HgSeTeZn (space group P3m1) by GGA-PBE => K_0 43 GPa
zinc-blende CGe, +3% biaxial strain in the (001) plane, other dimensions held by GFN1-xTB (tight binding) => direction-averaged hole mass m_h (harmonic mean) 0.438 m_0, strain energy 24.32 meV per atom, mean in-plane normal stress in the tension-positive convention 9.805 GPa
CdO₄SnZn (space group Pmc2₁) by GGA-PBEsol => CBM effective mass 0.15 m_0
SeTe₃W₂, two-dimensional structure, +3% uniaxial strain in its plane, at right angles to a shortest lattice vector, other dimensions held by HSE06@PBE => calculated lowest direct bandgap 1.507 eV
HO (space group P4₁2₁2) by SevenNet-l3i5+D3(BJ) (machine-learned potential) => Hill shear modulus 12.35 GPa, E_VRH 29.83 GPa, C11 76.65 GPa, C12 17.61 GPa, C13 9.76 GPa, C33 7.96 GPa
Ag₂KPS₄ (space group I-42m), at 2 GPa by HSE06@PBE => calculated electronic band gap 2.3 eV; vs experimental value: Ag2KPS4 (I-42m) at ambient pressure: optical gap 2.92 eV (at an unstated temperature, from a Tauc plot)
NbS₃SeW, two-dimensional structure, +1.5% uniaxial strain in its plane, at right angles to a shortest lattice vector, other dimensions held by GGA-PBE => mean nearest-neighbor separation 2.460 Å, thickness excluding van der Waals radii 3.261 Å, shortest Nb–neighbor distance in the first coordination shell 2.453 Å, d_max from Nb to its first coordination shell 2.597 Å
CdF₆Li₂Zn (space group R3), -1.5% biaxial strain in the (11-20) plane by GGA-PBEsol => CBM effective mass 0.53 m_0
Si₅Sn₃ (space group P-43m) by GFN1-xTB (tight binding) => Vickers hardness (empirical model) 3.836 GPa, longitudinal sound velocity v_l (polycrystalline) 5.142 km s⁻¹, polycrystalline transverse sound velocity 2.511 km s⁻¹, elastic-constant Debye temperature T_D 285.0 K
AuTh₂ (space group I4/mcm) by GGA-PBEsol => volume 27 Å^3/atom; vs experimental value: volume 27.79 Å³/atom (diffraction)
CaO₆Ru₂Sr (space group I-42m), at 12 GPa by vdW-DF (remark: doubtful) => volume 12 Å^3/atom
P₂Se₃ (space group P2₁/c) by PBE+D3(BJ) (remark: doubtful) => direction-averaged hole mass m_h (harmonic mean) 0.977 m_0
AlGaN₅ScY₂ (space group Cm), -1.5% uniaxial strain along [100] by GGA-PBEsol => d_max from Ga to its first coordination shell 2.199 Å, avg. transverse strain ε_T 0.387 %
O₁₀SbTaV₂ (space group P4), +0.8% biaxial strain in the (001) plane by RPBE => calculated lowest direct bandgap 2.080 eV
AgScSn (space group P-62m) by r²SCAN => near-Fermi-level density of states (DOS, window half-width ≈ 0.2 eV) 0.189 states/eV per atom
NiCu (space group Pm-3m) by WC => average band velocity magnitude at E_F 2.147 10⁵ m/s, maximum local spin moment 0.014 μB